Computed values

Crystal	Symmetry	System	Theory	Remark	Result	lab value
Mo3Se4Te4Ti	Pm	-	rMS-RPBEl	-	density of states within about 0.4 eV of the Fermi level 0.369 states/eV per atom	-
LaMnNSi	P4/nmm	-3.6% strain applied along the [001] axis	DFT-PBEsol	-	energy relative to the unstrained cell 15.02 meV/atom; uniaxial stress, positive in tension -8.762 GPa	-
Ca2Se4Si	Cmmm	-	DFT-PBEsol	without LO-TO splitting	top optical phonon 362 cm⁻¹	-
PrRbSe2	R-3m	at 1 GPa	DFT-PBEsol	doubtful	density of states within about 0.2 eV of the Fermi level 2.140 states/eV per atom	-
AlO3Sn	P-31m	-	DFT-PBEsol	-	lowest optical phonon at the zone centre (negative if imaginary) 134.6 cm⁻¹; mean electronic relative permittivity 4.094; long-wavelength refractive index (mean over directions) 2.023	-
C2H6Cd	P21/c	at 6 GPa	HSE06+D3(BJ)	-	volume 7.7 Å³ per atom	C2H6Cd (P21/c) at ambient pressure: volume 11.16 Å³/atom (150 K, diffraction)
Fe3Pd	P2/m	-	rev-vdW-DF2	-	energy of formation 0.08 eV per atom	-
N5SiZr4	R-3m	at 6 GPa	DFT-r2SCAN	-	change in volume -2.329 %	-
C2H4Sb4	P21/c	+2% biaxial strain in the (010) plane	HSE12s	-	computed band gap 0.00 eV	-
CoNb4NiW2	R-3m	-	DFT-PBEsol	-	lowest optical phonon at the zone centre (negative if imaginary) 101.9 cm⁻¹	-
CNNb2W2	P3m1	-	DFT-r2SCAN	-	density 12.21 g/cm³; mean distance to the nearest neighbour 2.145 Å; lattice constant a 3.100 Å; lattice constant c 9.469 Å; mean distance from the W site to its 3 nearest neighbours 2.135 Å	-
MnN2Se2	P-3m1	-	DFT-HSE06	-	net moment 0.60 μB per atom	-